DFT results

crystal	space group	case	theory	remark	result	measured
InScAl2O6	P21/c	-0.5% biaxial strain parallel to (001)	r2SCAN meta-GGA	-	cell volume per atom 10.8 A^3/atom	-
sodium sulfide (Na2S)	P63/mmc	-	r2SCAN meta-GGA	-	cell volume per atom 20.1 A^3/atom	Na2S (Fm-3m): volume 23.39 Å³/atom (diffraction)
CdInGaO4	Imma	-	GGA-PBE	-	cell parameter a 6.282 Å; lattice constant b 6.499 Å; c lattice constant 9.051 Å; density ρ 6.488 g/cc; ⟨dNN⟩ 2.088 Å	-
ordered GaSe0.5S0.5	-	two-dimensional crystal	HSE06@PBE	-	computed minimum direct band gap 3.295 eV	-
Al4P3As	Amm2	on the lattice of Ga4P3As	GW (G0W0@PBE)	-	computed band gap 2.09 eV	-
Ru2AlNi	P2/m	at 5 gigapascals	GGA-PBE	-	density of states within about 0.2 eV of the Fermi energy 1.101 states/eV per atom; average band velocity magnitude at EF 2.828 10⁵ m/s	-
Sc2Sn2O7	Fd-3m	-	PET-OMat-S (machine-learned potential)	-	cell volume per atom 12.1 A^3/atom	-
Pb2BiTaO6	Amm2	-	r2SCAN meta-GGA	doubtful: it includes the strain energy of another functional's geometry	E_f -1.89 eV/atom	-
HfNbN2	P4/mmm	-	GGA-PBEsol	-	density of states within about 0.2 eV of the Fermi energy 0.420 states/eV per atom; average band velocity magnitude at EF 8.709 10⁵ m/s	-
ZrVS2Se2	Pm	-	DFT-LDA	-	magnetization M 0.13 μ_B/atom	-
K4AgCl5	Immm	-	PW91	-	E_f -1.93 eV/atom	-
Cs2NaAuCl6	I4/mmm	-	MACE-MPA-0+D3(BJ) (machine-learned potential)	-	E_f -1.49 eV/atom	-